Calculated properties

Within HISS+SOC, W2N3 [P63/mmc] (+2.4% uniaxial strain along [0001]) is found to have a calculated energy gap of 0.00 eV.
Ga<sub>3</sub>In<sub>3</sub>P<sub>2</sub>Sb<sub>4</sub> [Cm] was studied in TASK (remark: doubtful: the gap is so narrow that the bands may be crossed or inverted), where its calculated energy gap equals 0.11 eV.
CuAs<sub>2</sub>O<sub>6</sub> [P-1] was studied in DFT-PBEsol (remark: doubtful), where its harmonic mean of the directional hole effective masses equals 2.932 m0.
Within DFT-HSE06, Na3TaF8 [C2/c] (-2% biaxial strain in the (100) plane) is found to have a calculated direct band gap of 7.204 eV.
C<sub>4</sub>H<sub>6</sub>O<sub>2</sub> [Fdd2] was studied in LAK, where its calculated direct band gap equals 5.307 eV.
Within BEEF-vdW, Ta<sub>3</sub>W<sub>2</sub> [C2/m] is found to have a volume of 17.3 Å3/atom.
ordered Cs<sub>0.4</sub>Na<sub>0.2</sub>Li<sub>0.4</sub>Br [P1] (uniaxial [100] strain of +3%, laterally clamped) was studied in evGW0@r2SCAN, where its calculated direct band gap equals 7.080 eV.
Within HSE06+D3(BJ), C<sub>4</sub>H<sub>10</sub>O [P1] (at 1.5 GPa) (remark: doubtful: the cell isn't fully relaxed) is found to have a volume of 6.9 Å3/atom. In experiments on C4H10O (P1) at ambient pressure, the volume is 7.99 Å³/atom (110 K, diffraction).
FeCo<sub>2</sub>Cd [P4/mmm] was studied in DFT-r2SCAN, where its volume equals 13.4 Å3/atom.
anatase TiO<sub>2</sub> [I4<sub>1</sub>/amd] (under +1.12% shear between [001] and [100]) was studied in HSE06+BSE, where its E<sub>B</sub> of the lowest-lying direct exciton equals 0.333 eV, its energy of the first bright exciton equals 3.679 eV and its refractive index at λ = 589 nm from the Bethe–Salpeter equation equals 2.545. As measured, TiO2 (I41/amd) has an exciton binding of 0.18 eV (for the direct exciton, relative to the direct gap, at 20 K, by photoemission and ellipsometry, on an n-doped single crystal). As measured, unstrained TiO2 (anatase, I41/amd) has a refractive index of 2.45.
Within DFT-PBEsol, Ag<sub>3</sub>Zn<sub>2</sub>F<sub>7</sub> [I4/mmm] is found to have an electron effective mass m* of 0.39 m0.
Cr<sub>2</sub>Cu<sub>3</sub>Ge [P6<sub>3</sub>/mmc] was studied in MS2 (remark: not the ground state), where its magnetic moment per atom equals 1.30 μ_B/atom.
LuCuCoP<sub>2</sub> [I-4m2] was studied in DFT-r2SCAN, where its E<sub>f</sub> equals -0.78 eV per atom.
Within HISS, Ca5PdAg4 [P4/mmm] is found to have a DOS near E<sub>F</sub> (about ±0.2 eV) of 0.456 states/eV per atom.
Y2AuMg [Fm-3m] (-2% biaxial strain in the (111) plane) was studied in mBEEF, where its volume equals 24.1 Å3/atom.
Within DFT-r2SCAN, HfAl3C3Si [R3m] is found to have a volume of 12.2 Å3/atom.